Calculated properties

cubic barium disilicide by PBEsol => lowest optical phonon frequency at Γ (imaginary shown as negative) 54.50 cm⁻¹
3R-MoSSe (space group R3m, No. 160) by PBE+D3(BJ) => lowest optical phonon frequency at Γ (imaginary shown as negative) 206.4 cm⁻¹
intermetallic TaMo (space group Cmmm, No. 65) by PBEsol => lowest optical phonon frequency at Γ (imaginary shown as negative) 172.8 cm⁻¹
ordered Ba0.5Ca0.5TiO3 (space group P4mm, No. 99), in the BaSrTi2O6 lattice by PBEsol => lowest optical phonon frequency at Γ (imaginary shown as negative) -112.2 cm⁻¹, average electronic part of the relative permittivity 6.145, static refractive index n(0) averaged over directions 2.479, signed birefringence (nε − nω) -0.102
corundum-type gallium oxide, (0001) biaxial strain, ε∥ = +2.4%, ε⊥ = 0 by r2SCAN => lowest optical phonon frequency at Γ (imaginary shown as negative) 141.8 cm⁻¹, average electronic part of the relative permittivity 4.181, static refractive index n(0) averaged over directions 2.045, signed birefringence (nε − nω) -0.047; vs lab value: Ga2O3 (R-3c): refractive index = 2.01 (film, 269 nm, at 633 nm, spectroscopic ellipsometry); unstrained Ga2O3 (α, corundum, R-3c): electronic permittivity = 3.69
graphite (C) (space group P63/mmc) by r²SCAN+rVV10 (remark: doubtful) => lowest optical phonon frequency at Γ (imaginary shown as negative) 40.43 cm⁻¹
ordered Hf0.5Zr0.25Ti0.25O2 (space group P-4m2, No. 115), biaxial ε∥ = +1.6%, (001) plane by LDA => lowest optical phonon frequency at Γ (imaginary shown as negative) -188.5 cm⁻¹, average electronic part of the relative permittivity 4.883
intermetallic Ta2AgCu3 (space group P3m1, No. 156) by EAM (force field) => lowest optical phonon frequency at Γ (imaginary shown as negative) 23.44 cm⁻¹
strontium gallium tantalate (space group I4/m, No. 87), biaxial ε∥ = +0.5%, (001) plane by PBE => lowest optical phonon frequency at Γ (imaginary shown as negative) -44.22 cm⁻¹, average electronic part of the relative permittivity 4.526, static refractive index n(0) averaged over directions 2.127, signed birefringence (nε − nω) 0.011
CdI2-type silicon disulfide by PBE+D3(BJ) => lowest optical phonon frequency at Γ (imaginary shown as negative) 234.9 cm⁻¹, average electronic part of the relative permittivity 7.123, static refractive index n(0) averaged over directions 2.669
GeMg2O6Ti (space group R3, No. 146) by PBE => lowest optical phonon frequency at Γ (imaginary shown as negative) 188.2 cm⁻¹, average electronic part of the relative permittivity 4.306
In3Ga4AlAs8 (space group Pm) by PET-OMat-S (machine-learned potential) => lowest optical phonon frequency at Γ (imaginary shown as negative) 36.68 cm⁻¹
CPb2Si (space group P-6m2, No. 187) by LDA => lowest optical phonon frequency at Γ (imaginary shown as negative) -256.1 cm⁻¹
GeHfS8Zr2 (space group C222, No. 21) by PET-MAD-S 1.6 (machine-learned potential) => lowest optical phonon frequency at Γ (imaginary shown as negative) -85.80 cm⁻¹
BaAl2 (space group Fd-3m) by PBEsol => lowest optical phonon frequency at Γ (imaginary shown as negative) 96.42 cm⁻¹
lead vanadium sulfide PbVS3 (space group P63/mmc, No. 194) by MACE-MPA-0 (machine-learned potential) => lowest optical phonon frequency at Γ (imaginary shown as negative) -110.1 cm⁻¹
C2SiTi (space group R3m, No. 160), biaxial ε∥ = -2%, (0001) plane by r2SCAN => lowest optical phonon frequency at Γ (imaginary shown as negative) 169.9 cm⁻¹, average electronic part of the relative permittivity 11.79, static refractive index n(0) averaged over directions 3.433
K3Sb (space group P63/mmc) by r2SCAN => lowest optical phonon frequency at Γ (imaginary shown as negative) 39.30 cm⁻¹
NaCl-type hafnium carbide, -2% [001] uniaxial strain by PBE => lowest optical phonon frequency at Γ (imaginary shown as negative) 411.0 cm⁻¹
WMoO4 (space group P-6m2), -3% biaxial strain in the (0001) plane, other dimensions held by PBE+D3(BJ) => lowest optical phonon frequency at Γ (imaginary shown as negative) 25.24 cm⁻¹
niobium tantalum carbide Nb4Ta2C3 (space group C2/m, No. 12) by PET-OMAD-S (machine-learned potential) => lowest optical phonon frequency at Γ (imaginary shown as negative) 118.5 cm⁻¹
titanium tin selenide TiSnSe4 (space group P3m1, No. 156), +0.75% [0001] uniaxial strain by PET-MAD-S 1.6+D3(BJ) (machine-learned potential) => lowest optical phonon frequency at Γ (imaginary shown as negative) 19.82 cm⁻¹
cubic sodium selenoantimonate (space group I-43m, No. 217) by PBEsol => lowest optical phonon frequency at Γ (imaginary shown as negative) 60.51 cm⁻¹
BrFRb2 (space group P4/mbm, No. 127), pressure: 4 GPa by PBE => lowest optical phonon frequency at Γ (imaginary shown as negative) -38.24 cm⁻¹, average electronic part of the relative permittivity 2.642
intermetallic ZrTa2Fe (space group P4/mmm, No. 123) by SevenNet-l3i5 (machine-learned potential) => lowest optical phonon frequency at Γ (imaginary shown as negative) 54.78 cm⁻¹
zinc-blende GaAs (space group F-43m), -1% biaxial strain in the (110) plane by PBE+D3 => lowest optical phonon frequency at Γ (imaginary shown as negative) 266.7 cm⁻¹
AsCl4N2P (space group Cm, No. 8) by PET-OMat-S+D3(BJ) (machine-learned potential) => lowest optical phonon frequency at Γ (imaginary shown as negative) 35.96 cm⁻¹
Al5B2N7 (space group R3m, No. 160) by PET-OMat-S (machine-learned potential) => lowest optical phonon frequency at Γ (imaginary shown as negative) 101.8 cm⁻¹
hexagonal indium nitride, biaxial ε∥ = +0.5%, (11-20) plane by PBEsol => lowest optical phonon frequency at Γ (imaginary shown as negative) 82.99 cm⁻¹
hcp Rh (space group P63/mmc) by SevenNet-0 (machine-learned potential) => lowest optical phonon frequency at Γ (imaginary shown as negative) 87.55 cm⁻¹
strontium zirconium copper silicide SrZrCu4Si4 (space group P4mm, No. 99) by SevenNet-l3i5 (machine-learned potential) => lowest optical phonon frequency at Γ (imaginary shown as negative) -62.86 cm⁻¹
Ge3Si (space group R3m) by r2SCAN => lowest optical phonon frequency at Γ (imaginary shown as negative) 74.07 cm⁻¹